In experiments on Ba (Im-3m), the volume is 63.44 Å³/atom (300 K, diffraction). According to GGA-PBE, Ba in Im-3m has a volume of 63.6 Å³/atom.

At the HSE06@PBE level, tetragonal RbInZr₂O₆ in I4̄2m (pressure: 6 GPa) shows a calculated minimum direct band gap of 3.327 eV.

At the GGA-PBEsol level, tetragonal Rb₂Ca₂AsSb in P4mm ((001) in-plane biaxial strain of +0.5%) shows a calculated minimum direct band gap of 1.477 eV.

According to GGA-PBE, monoclinic NbWO₄ in P2₁/c (pressure: 4 GPa) has a cell length a of 4.999 Å, a lattice parameter b of 5.043 Å, a lattice constant c of 5.033 Å, a mass per unit volume of 8.921 g/cm3, an average nearest-neighbor distance ⟨d_NN⟩ of 2.028 Å and a smallest first-neighbour distance of niobium of 2.059 Å.

At the MACE-MPA-0+D3(BJ) (machine-learned potential) level, monoclinic InAlO₃ in C2/m shows a Hill shear modulus of 65.71 GPa, a Hill Young's modulus E_H of 171.8 GPa, a polycrystalline Poisson's ratio ν (Hill average) of 0.307, a longitudinal sound velocity v_l (polycrystalline) of 6.693 km s⁻¹, a transverse wave speed c_T in a polycrystalline solid of 3.530 km s⁻¹ and an elastic Debye temperature θ_D of 513.9 K.

According to GGA-PBE, orthorhombic VNbO₄ in Cmmm (+2% [010] uniaxial strain) has a net magnetization of 0.31 Bohr magnetons per atom.

According to GLLB-SC, an atomically thin sheet of GeBiSbTe₄ (strained +0.5% along both in-plane axes) has a CBM effective mass of 0.11 m_e.

According to optB86b-vdW, orthorhombic Pb₂BiNbO₆ in Amm2 ((010) in-plane biaxial strain of -3%) has a CBM effective mass of 0.61 m_e.

At the GGA-PBE level, an atomically thin sheet of InGaS₂ (at the lattice parameters of InGaSe₂) shows an ionization potential of 6.11 eV.

At the PBE+D3(BJ) level, orthorhombic NbW₂MoSe₈ in Pmm2 ((010) in-plane biaxial strain of +0.75%) (remark: doubtful: the average over energy may be far from the value at the Fermi level itself, and can even change the other way) shows an electronic DOS in a window of about ±0.4 eV centered on the Fermi energy of 0.260 states/eV per atom.

At the LDA level, AlV2O4 in Fd-3m (started as Fd-3m) shows an electronic DOS in a window of about ±0.4 eV centered on the Fermi energy of 0.684 states/eV per atom and a maximum spin magnetic moment on a single atom of 0.000 μB.

At the GGA-PBEsol level, rhombohedral CsBiF₄ in R3̄m (pressure: 1.5 GPa) shows a direction-averaged hole mass m_h (harmonic mean) of 1.763 m_e.

At the r²SCAN level, tetragonal BaCaHf₂O₆ in P4/mmm shows a wavenumber of the lowest-lying optical phonon at the Brillouin zone centre (negative if imaginary) of -141.3 cm^-1.

According to PBE+D3(BJ), CsCl-type LiMg has an elastic constant C44 of 32.39 GPa, a polycrystalline Poisson's ratio ν (Hill average) of 0.229, a longitudinal sound velocity v_l (polycrystalline) of 6.349 km s⁻¹, a transverse wave speed c_T in a polycrystalline solid of 3.765 km s⁻¹ and an elastic Debye temperature θ_D of 467.5 K.

At the GW (G₀W₀@LDA) level, trigonal Ga₃P₂As in P3m1 shows a calculated minimum direct band gap of 1.686 eV.

When Bi2O3 (P-421c) is measured, the volume is 16.91 Å³/atom (diffraction). According to LDA, Bi2O3 in R-3c has a volume of 15.7 Å³/atom.

According to PBE+D3(BJ), MoSSe in P63mc (-0.8% uniaxial strain along [1-100]) has a direction-averaged hole mass m_h (harmonic mean) of 0.813 m_e, an E_strain of 0.795 meV/atom and an axial stress under uniaxial loading (tensile positive) of -1.604 GPa.

At the r2SCAN+D3(BJ) level, cubic In₂Ge₂O₇ (pressure: 6 GPa) (remark: doubtful) shows a direction-averaged hole mass m_h (harmonic mean) of 1.831 m_e.

At the LDA level, trigonal TiSn₂S₅Se in P3m1 (+0.75% [0001] uniaxial strain) shows an E_strain of 0.123 meV/atom and an axial stress under uniaxial loading (tensile positive) of 0.229 GPa.

At the r²SCAN level, monoclinic CaMn₃V₄O₁₂ in Cm shows a maximum spin magnetic moment on a single atom of 4.360 μB.

At the PBE+D3 level, Sn3S5Se in Cm (+2.25% shear strain between [100] and [010]) (remark: doubtful: the k-points may have missed a band edge, or a crossing of bands) shows a calculated minimum direct band gap of 1.126 eV.

At the GGA-PBE level, AgInV2O6 in P4/mmm (remark: doubtful) shows a net magnetization of 0.09 Bohr magnetons per atom.

At the GGA-PBE level, trigonal InGaN₂ in P3m1 shows a Hill shear modulus of 69.60 GPa, a Hill Young's modulus E_H of 179.1 GPa, an elastic constant C11 of 233.7 GPa, an elastic constant C12 of 94.57 GPa and an elastic constant C13 of 79.81 GPa.

According to GGA-PBEsol, trigonal HfSiC₂ in P3m1 has a cell length a of 3.354 Å, a lattice constant c of 5.318 Å, a mass per unit volume of 7.390 g/cm3, an average nearest-neighbor distance ⟨d_NN⟩ of 1.945 Å, a smallest first-neighbour distance of hafnium of 2.071 Å and a longest Hf–neighbour distance in the first coordination sphere of 2.226 Å.

At the LDA level, tetragonal B₂TaNbO₈ in I4̄m2 (+1% [110] uniaxial strain) shows an avg. transverse strain ε_T of -0.319 %.

At the HSE06@PBE level, HCl in I4mm (at 4 GPa) shows a calculated band gap of 5.82 eV.

At the LDA level, an atomically thin sheet of HfVSe₄ (strained +4% along both in-plane axes) shows a work function φ of 5.74 eV.

According to GGA-PBEsol, trigonal AgGaOS in P3m1 (pressure: 5 GPa) has an electronic DOS in a window of about ±0.2 eV centered on the Fermi energy of 0.349 states/eV per atom.

At the GGA-PBEsol level, rhombohedral Ge₃Hf₃N₈ in R3̄m (remark: without LO-TO splitting) shows a highest-frequency Γ mode without LO–TO splitting of 788 cm^-1.

At the SevenNet-l3i5 (machine-learned potential) level, rhombohedral MgZn₄O₅ in R3̄m shows an elastic constant C44 of 53.98 GPa, a polycrystalline Poisson's ratio ν (Hill average) of 0.332, a longitudinal sound velocity v_l (polycrystalline) of 6.465 km s⁻¹, a transverse wave speed c_T in a polycrystalline solid of 3.239 km s⁻¹ and an elastic Debye temperature θ_D of 500.7 K.

At the GGA-PBEsol level, hexagonal TiNbAlC in P6̄m2 (under biaxial strain of +1% in the (0001) plane, other dimensions fixed) shows an electronic DOS in a window of about ±0.2 eV centered on the Fermi energy of 0.363 states/eV per atom, an E_strain of 3.556 meV/atom and an average in-plane stress (tensile positive) of 4.037 GPa.

At the PBE+D3(BJ) level, cubic HfSe₂ in Pa3̄ shows a bulk elastic modulus of 92 GPa.